alpha-K2Hg3Sn2S8 / r²SCAN+rVV10, corrected for spin-orbit coupling / formation energy per atom -0.66 eV atom⁻¹
tetragonal zirconium(IV) oxide / r²SCAN+D4 / a-axis lattice constant 3.595 Å / lattice parameter c 5.212 Å; vs expt.: a = 3.599, c = 5.159 Å (powder X-ray diffraction)
low-barium disilicate, cell and ions relaxed in r2SCAN+rVV10 / r²SCAN (remark: of the electrons alone, at long wavelengths) / refr. index 1.63 / n_max − n_min 0.0292; vs expt.: refractive index 1.617 (sanbornite (β, orthorhombic), at 589 nm, single value for biaxial crystal)
NiCO3 (R-3c) / LAK / mean atomic volume 9.2 Å^3/atom; vs expt.: volume 9.05 Å³/atom (diffraction)
KAl3(SO4)2(OH)6 (No. 166) / BEEF-vdW / a-axis lattice constant 7.089 Å / lattice parameter c 17.988 Å; vs expt.: a = 7.02, c = 17.223 Å (alunite)
cubic vanadium(III) nitride / HSE06+D3 / elastic stiffness coefficient c33 732 GPa / elastic stiffness coefficient c44 153 GPa / elastic stiffness coefficient c66 153 GPa; vs expt.: VN (cubic, Fm-3m): C44 132 GPa (epitaxial single-crystal film on MgO(001), 2.6 um thick, SAW velocity directional variation)
vulcanite cupric telluride (No. 59) / vdW-DF3-opt2 / formation energy per atom -0.04 eV atom⁻¹; vs expt.: formation enthalpy -23.19 kJ/mol, or -0.1202 eV/atom (powder, 298 K, high-speed emf)
phenakite-type dilithium tetrafluoroberyllate / r²SCAN / computed smallest direct band-gap energy Eg,dir 8.60 eV
strontium indium arsenide (SrIn2As2) (No. 194) / vdW-DF3-opt2 / computed electronic band gap 0.00 eV
trigonal trimagnesium dibismuthide / revTPSS / computed electronic band gap 0.00 eV; vs expt.: Mg3Bi2 (amorphous): band gap 0.15 eV (film)
B1 potassium bromide / HSEsol (remark: without LO-TO splitting) / highest optical phonon frequency at Γ 114 cm^-1; vs expt.: KBr (Fm-3m): highest zone-centre phonon 115 cm⁻¹ (film, far-infrared transmission)
sodium antimonide (NaSb) (No. 14), cell and ions relaxed in r2SCAN+rVV10 / LC-ωPBE / computed electronic band gap 4.96 eV; vs expt.: band gap 0.8 eV (monoclinic, approximate)
cobalt triantimonide skutterudite, structure from r2SCAN relaxation / LC-ωPBE / computed electronic band gap 4.34 eV; vs expt.: band gap 0.03 eV (skutterudite, ultraviolet photoemission spectroscopy)
NbCo3 intermetallic (No. 186) / r²SCAN+rVV10 / local spin moment on Nb 0.30 μB / local spin moment on Co 1.80 μB
barium yttrium indium selenide (Ba2YInSe5) (No. 36), cell and ions relaxed in r2SCAN+rVV10 / GLLB-SC / computed smallest direct band-gap energy Eg,dir 2.33 eV; vs expt.: band gap 2.31 eV (powder, diffuse reflectance)
defect chalcopyrite mercury indium selenide / revPBE+D3 / formation energy per atom -0.41 eV atom⁻¹